Computed values

Compound, Space group, Functional, Result, measured
HfZrAuN, "Cmcm, no. 63", r²SCAN, 44 component of the elastic stiffness tensor in Voigt notation 112 GPa; 55 component of the elastic stiffness tensor in Voigt notation 105 GPa; 66 component of the elastic stiffness tensor in Voigt notation 48.0 GPa, -
Ba2NiUO6, "Fm-3m, no. 225", r2SCAN+U, maximum oxygen nuclear quadrupole resonance (NQR) frequency 0.518 MHz, -
ScZrZn, "Cmcm, no. 63", r²SCAN, average Bader volume of Sc 12.9 Å^3; average Bader volume of Zr 25.4 Å^3; average Bader volume of Zn 22.9 Å^3, -
Fe14ZnAl, "P4/mmm, no. 123", r²SCAN, fractional change in magnetic moment per fractional change in volume 0.61; bulk modulus 165 GPa, -
OsC6N4H8Cl4, P-1, r2SCAN+rVV10, volume 12 A^3/atom, "volume = 12.45 Å³/atom (100 K, diffraction)"
potassium cobalt formate, "C2/c, no. 15", r2SCAN+U, ΔEf -1.2 eV atom⁻¹, -
KNaPuBr6, "P-31c, no. 163", r2SCAN+rVV10, Pu spin moment magnitude (with SOC) 3.81 Bohr magnetons; total spin moment M_spin with spin–orbit coupling (SOC) 3.86 μB per formula unit, -
Fe6CoRh, "P4/mmm, no. 123", r²SCAN, L* value 81; a* -1; b* 5; CIELAB chroma 5, -